Computed values

compound & space group & case & functional & remark & result & experiment \\
\hline
ZnSe & P4/nmm & - & PBE+D3(BJ) & - & G$_{H}$ 20.79 GPa; Young's modulus E in the Hill approximation 50.73 GPa; energy difference ΔE with respect to the zincblende phase 166.6 meV per atom; Poisson's ratio (Voigt–Reuss–Hill average) 0.220 & ZnSe (F-43m): shear modulus 28.9 GPa (polycrystal, ultrasonic pulse-echo overlap), Young's modulus 70 GPa (polycrystal, CVD); ZnSe (zinc blende, F-43m): Poisson's ratio 0.28 \\
RbCoW$_{2}$O$_{8}$ & C2/m & - & r²SCAN & - & largest single-site spin moment (m$_{max}$) 3.120 μ_B & - \\
SnNbMoSe$_{6}$ & P3m1 & pressurized to 4 GPa & rev-vdW-DF2 & - & volume strain ε$_{V}$ -7.463 % & - \\
YSc2Al2N5 & R3m & - & GGA-PBEsol & doubtful: the gap is so narrow that the bands may be inverted & average electron effective mass 0.30 m_e & - \\
ordered InP$_{0.25}$As$_{0.75}$ & R3m & biaxially strained by +3% in the (0001) plane & GGA-PBEsol & - & energy relative to the unstrained structure 17.21 meV per atom; average of the two in-plane principal stresses (tension taken as positive) 3.232 GPa & - \\
NaAgO & I4/mmm & - & GGA-PBE & - & average electron effective mass 0.53 m_e & - \\
B1 AgBr & - & +1% biaxial strain in (111), no Poisson relaxation & PW91 & without LO-TO splitting & highest Γ-point phonon frequency 64 cm-1 & unstrained AgBr (Fm-3m): highest zone-centre phonon 85 cm⁻¹ (25 K, far-infrared reflection) \\
ReO3-type WO$_{3}$ & - & +1% biaxial strain in (001), no Poisson relaxation & PBE0@PBE & - & theoretical direct band gap 3.744 eV & unstrained WO3 (P21/c): smallest direct gap 3.5 eV (direct optical gap, photoelectrochemical) \\